DFT results

Formula; Space group; System; experimental value; Theory; Remark; Result
corundum-type In2O3; -; substitutional silicon impurity at the indium site, 1 in every 12 substituted; -; r2SCAN; -; "a 5.455 Å; c lattice constant 14.46 Å; average bond length at the dopant site (6 nearest neighbors) 1.865 Å; change in average atomic volume -2.609 %"
Zn6S2Se3Te; P3m1; -; -; r2SCAN; -; "a 3.994 Å; c lattice constant 19.61 Å"
AlInGa4P4As2; Cm; -; -; PBEsol; -; "a 6.838 Å; unit cell dimension b 11.86 Å; c lattice constant 6.838 Å; ρ 4.415 g/cm^3; average nearest-neighbor distance ⟨dNN⟩ 2.386 Å; lattice parameter β (conventional cell) 109.7 deg"
ZrTi3Si4; Cmc21; As substituting for Si (site 3 of 3), 1 in 16; -; PBE; -; "a 7.407 Å; unit cell dimension b 10.20 Å; c lattice constant 6.676 Å; average bond length at the dopant site (9 nearest neighbors) 2.643 Å; change in average atomic volume 0.400 %"
BiTaO4; Cmmm; -; BiTaO4 (phase not stated): density 9.149 g/cm³ (from XRD lattice parameters); PBE; -; "a 7.257 Å; unit cell dimension b 7.396 Å; c lattice constant 3.251 Å; ρ 8.639 g/cm^3; average nearest-neighbor distance ⟨dNN⟩ 2.057 Å; average distance from Ta to its 6 nearest neighbors 2.030 Å"
WMoP2As2; Cm; -; -; r2SCAN; -; "a 11.47 Å; unit cell dimension b 3.230 Å; c lattice constant 5.163 Å; lattice parameter β (conventional cell) 90.60 deg"
ordered ZnSe0.8Te0.2; Cm; substitutional bismuth impurity at the zinc site (site 3 of 5), 1 in every 15 substituted; -; LDA; -; "a 6.977 Å; unit cell dimension b 4.082 Å; c lattice constant 16.67 Å; average bond length at the dopant site (4 nearest neighbors) 2.865 Å; change in average atomic volume 3.390 %"
W2Mo2SSe7; P3m1; -; -; PBE+D3(BJ); -; "a 3.263 Å; c lattice constant 25.36 Å"
YTi2Ga4; I4/mmm; Si substituting for Ga, 1 in 16; -; r2SCAN; -; "a 6.689 Å; c lattice constant 5.466 Å; average bond length at the dopant site (9 nearest neighbors) 2.774 Å; change in average atomic volume -0.540 %"
GeSi3; P3m1; Mg substituting for Si (next to 1 Ge and 3 Si), 1 in 27; -; r2SCAN; -; "a 3.877 Å; c lattice constant 6.460 Å; average bond length at the dopant site (4 nearest neighbors) 2.577 Å; change in average atomic volume 1.419 %"
ordered Mo0.5W0.5Te2; -; two-dimensional structure; -; PBEsol; -; "a 3.494 Å; average nearest-neighbor distance ⟨dNN⟩ 2.706 Å; z_max − z_min of the atomic positions 3.613 Å; average distance from Mo to its 6 nearest neighbors 2.706 Å; average distance from W to its 6 nearest neighbors 2.710 Å"
Pd; Fm-3m; -; a = 3.89 Å (fcc, 298 K); PBEsol; -; a 3.882 Å
Ga2Al4PAs5; Cm; -; -; PBEsol; -; "a 14.78 Å; unit cell dimension b 3.978 Å; c lattice constant 9.499 Å"
SrFe2O3; Cmmm; -; -; PBEsol; -; "a 3.843 Å; unit cell dimension b 11.43 Å; c lattice constant 3.465 Å; ρ 5.396 g/cm^3; average nearest-neighbor distance ⟨dNN⟩ 2.015 Å; minimum atomic pair distance r_min 1.902 Å"
WRuO4; Cmmm; substitutional phosphorus impurity at the oxygen site (next to 2 Ru and 1 W), 25% P-doped; -; r2SCAN; -; "a 8.039 Å; unit cell dimension b 6.859 Å; c lattice constant 2.931 Å; average bond length at the dopant site (3 nearest neighbors) 2.336 Å; change in average atomic volume 23.30 %"
A7 P; R-3m; -; P (cubic): density 1.83 g/cm³; r²SCAN+D3(BJ); -; "a 3.441 Å; c lattice constant 9.036 Å; ρ 3.330 g/cm^3; average nearest-neighbor distance ⟨dNN⟩ 2.287 Å; average distance from P to its 3 nearest neighbors 2.287 Å"
ScIn3O6; R3; substitutional cadmium impurity at the indium site (site 2 of 3), 8.33% Cd-doped; -; PBEsol; -; "a 5.473 Å; c lattice constant 14.53 Å; average bond length at the dopant site (6 nearest neighbors) 2.273 Å; change in average atomic volume 0.515 %"
diamond-cubic Ge; Fd-3m; -; a = 5.66 Å (diamond, 300 K), density 5.33 g/cm³ (300 K, intrinsic); PBE; -; "a 5.760 Å; ρ 5.050 g/cm^3; average nearest-neighbor distance ⟨dNN⟩ 2.494 Å; average distance from Ge to its 4 nearest neighbors 2.494 Å"
YSeH; P-6m2; at a (0001) biaxial strain of +0.5%, indices referred to the ordered structure's axes; unstrained YSeH (P-6m2): a = 3.833 Å; PBE; -; "a 3.863 Å; c lattice constant 3.909 Å"
InGa4Sb5; Cm; -; -; PBEsol; doubtful: the k-mesh, or the interpolation on it, may be too coarse; "a 7.554 Å; unit cell dimension b 4.412 Å; c lattice constant 18.07 Å"
TaWO4; Cmmm; -; -; PBE; -; "a 7.061 Å; unit cell dimension b 7.105 Å; c lattice constant 2.791 Å; ρ 10.17 g/cm^3; average nearest-neighbor distance ⟨dNN⟩ 2.012 Å; minimum atomic pair distance r_min 1.995 Å"
YSc5N6; C2/m; -; -; PBE; -; "a 14.14 Å; unit cell dimension b 3.245 Å; c lattice constant 6.496 Å; ρ 4.552 g/cm^3; average nearest-neighbor distance ⟨dNN⟩ 2.237 Å; lattice parameter β (conventional cell) 103.3 deg"
ScAuGe; P6_3mc; -; a = 4.308, c = 6.846 Å (diffraction); PBEsol; -; "a 4.315 Å; c lattice constant 6.792 Å; ρ 9.538 g/cm^3; average nearest-neighbor distance ⟨dNN⟩ 2.662 Å; minimum atomic pair distance r_min 2.580 Å"
β-Ge3N4; P63/m; -; a = 8.028, c = 3.077 Å (β); PBE; -; "a 8.157 Å; c lattice constant 3.124 Å"